{"compound": "WSO₂", "space_group": "Cmmm", "method": "r2SCAN meta-GGA", "ΔH_f [eV per atom]": -1.29}
{"compound": "Zn3CdS2Se2", "space_group": "Cm", "method": "rev-vdW-DF2", "ΔH_f [eV per atom]": -0.76}
{"compound": "CaZn₂As₂", "space_group": "P3̄m1", "system": "-2% biaxial strain in the (0001) plane", "experimental value": "unstrained CaZn2As2 (P-3m1): volume 21.03 Å³/atom (diffraction)", "method": "PET-OMAD-S (machine-learned potential)", "mean atomic volume [A^3/atom]": 19.8}
{"compound": "In₅P₃AsSb", "space_group": "Cm", "system": "+0.75% biaxial strain in the (001) plane", "method": "GFN1-xTB (tight binding)", "strain energy per atom [meV atom⁻¹]": 0.668, "average in-plane normal stress (+ tensile, − compressive) [GPa]": 0.519}
{"compound": "PbSi₇", "space_group": "R3", "method": "HSE06 hybrid DFT", "DOS within ~0.2 eV of E_F [states/eV per atom]": 0.076}
{"compound": "TeSePtS6", "space_group": "Cm", "method": "DFT-LDA", "remark": "doubtful: it includes the strain energy of another functional's geometry", "ΔH_f [eV per atom]": -0.14}
{"compound": "Ba₃GaO₅", "space_group": "I4/mcm", "method": "DFT (PBEsol)", "Debye temperature derived from elastic moduli [K]": 301.9}
{"compound": "Si6CSn2Ge3", "space_group": "C2", "system": "-0.8% biaxial strain in the (001) plane", "method": "HSE06 hybrid DFT", "calculated E_g^dir [eV]": 0.487}
{"compound": "silver metaborate (AgBO₂)", "space_group": "I4̄2d", "method": "MACE-MPA-0 (machine-learned potential)", "ΔH_f [eV per atom]": -1.50}
{"compound": "NiCr₂SnO₆", "space_group": "R3", "method": "DFT (PBEsol)", "total magnetic moment per atom [Bohr magnetons per atom]": 0.40}
{"compound": "B₅AlP₄As₂", "space_group": "P3m1", "method": "DFT (PBEsol)", "minimum optical phonon frequency ω_min at the Γ point (imaginary modes negative) [1/cm]": 73.31}
{"compound": "WRuN", "space_group": "P2/m", "method": "DFT (PBEsol)", "polycrystalline P-wave velocity [km/s]": 6.125, "v_t (polycrystal) [km/s]": 3.193, "Debye temperature derived from elastic moduli [K]": 473.2}
{"compound": "YHfAu₂Ge₂", "space_group": "P3̄m1", "method": "HSE06 hybrid DFT", "remark": "doubtful: it includes the strain energy of another functional's geometry", "ΔH_f [eV per atom]": -0.63}
{"compound": "Mg2Si", "space_group": "Fm-3m", "method": "DFT (PBEsol)", "minimum optical phonon frequency ω_min at the Γ point (imaginary modes negative) [1/cm]": 260.2}
{"compound": "V₃In", "space_group": "Pm3̄n", "method": "RPA@r²SCAN", "remark": "doubtful: it includes the strain energy of another functional's geometry", "ΔH_f [eV per atom]": 0.07}
{"compound": "Ti₅Pd", "space_group": "P4/mmm", "method": "DFT (PBEsol)", "compression modulus [GPa]": 130}
{"compound": "ZnAl₂SnO₆", "space_group": "P3̄m1", "method": "r²SCAN+D3(BJ)", "remark": "without LO-TO splitting", "maximum zone-center phonon frequency (no LO-TO splitting) [1/cm]": 933}
{"compound": "Al₄SnSiS₂", "space_group": "I4̄", "method": "DFT (PBEsol)", "remark": "doubtful", "static ε_r": 15.3}
{"compound": "Ba2CaTaSe6", "space_group": "C2/m", "method": "DFT (PBEsol)", "DOS within ~0.2 eV of E_F [states/eV per atom]": 0.324, "Hill shear modulus [GPa]": 17.56, "Hill Young's modulus E_H [GPa]": 46.90, "VRH Poisson's ratio": 0.335, "polycrystalline P-wave velocity [km/s]": 3.506, "v_t (polycrystal) [km/s]": 1.745}
{"compound": "Zn₄OTe₃", "space_group": "P4̄3m", "method": "SevenNet-0 (machine-learned potential)", "ΔH_f [eV per atom]": -0.56}
{"compound": "NbB₄", "space_group": "Immm", "system": "on the lattice of CrB4", "method": "HSE06 hybrid DFT", "calculated electronic band gap [eV]": 0.00}
{"compound": "CuAsN₂", "space_group": "I4̄2d", "method": "DFT (PBEsol)", "Hill shear modulus [GPa]": 68.33, "Hill Young's modulus E_H [GPa]": 180.5, "single-crystal elastic constant C11 [GPa]": 221.8, "single-crystal elastic constant C12 [GPa]": 143.6, "single-crystal elastic constant C13 [GPa]": 136.3, "single-crystal elastic constant C33 [GPa]": 237.0}
{"compound": "CdHgZn2Te4", "space_group": "P-42m", "method": "DFT (PBEsol)", "single-crystal elastic constant C33 [GPa]": 61.87, "single-crystal elastic constant C44 [GPa]": 24.99, "maximum zone-centre vibrational frequency of the computational cell [1/cm]": 171.4, "VRH Poisson's ratio": 0.325, "polycrystalline P-wave velocity [km/s]": 3.307, "v_t (polycrystal) [km/s]": 1.686}
{"compound": "Au₄Si", "space_group": "Im3̄m", "method": "DFT-LDA", "DOS within ~0.2 eV of E_F [states/eV per atom]": 0.297}
{"compound": "Cu3AsTe4", "space_group": "I-42m", "method": "DFT (PBEsol)", "DOS within ~0.2 eV of E_F [states/eV per atom]": 0.379, "Hill shear modulus [GPa]": 19.70, "Hill Young's modulus E_H [GPa]": 53.31, "single-crystal elastic constant C11 [GPa]": 79.75, "single-crystal elastic constant C12 [GPa]": 52.68, "single-crystal elastic constant C13 [GPa]": 50.83}
{"compound": "MgIrAgAl", "space_group": "F4̄3m", "method": "HSE06 hybrid DFT", "calculated electronic band gap [eV]": 0.00}
{"compound": "LaMnCo2", "space_group": "R-3m", "method": "DFT (PBEsol)", "remark": "without LO-TO splitting", "maximum zone-center phonon frequency (no LO-TO splitting) [1/cm]": 274}
{"compound": "KLa2TaS4O2", "space_group": "P-1", "method": "DFT (PBEsol)", "remark": "doubtful", "harmonic average of the effective mass of holes over crystal directions [m_e]": 1.948}
{"compound": "Zr4SiGe3", "space_group": "Pm", "method": "r2SCAN meta-GGA", "calculated electronic band gap [eV]": 0.00}
{"compound": "BeCdSe₂", "space_group": "Cm", "system": "-0.75% biaxial strain in the (010) plane", "method": "HSE06 hybrid DFT", "calculated electronic band gap [eV]": 2.57}
{"compound": "Hf₅NbPd₂", "space_group": "I4/mmm", "method": "SCAN+rVV10", "DOS within ~0.4 eV of E_F [states/eV per atom]": 0.840}
{"compound": "In₃GaAlSb₅", "space_group": "R3m", "system": "+1.5% shear strain between [0001] and [1-100]", "method": "r2SCAN meta-GGA", "⟨d_NN⟩ [angstrom]": 2.731, "shortest Sb–X distance (X in the first shell) [angstrom]": 2.658, "first-shell Sb bond distance (max.) [angstrom]": 2.841}